Benchmark for Ba2Cd2Sb3 (C2/m)

### Volume
| source | value | notes |
|---|---|---|
| HSEsol | 32.99 Å³/atom | calculated |
| r2SCAN+rVV10 | 33.78 Å³/atom | calculated |
| expt. | 33.44 Å³/atom | 170 K, diffraction |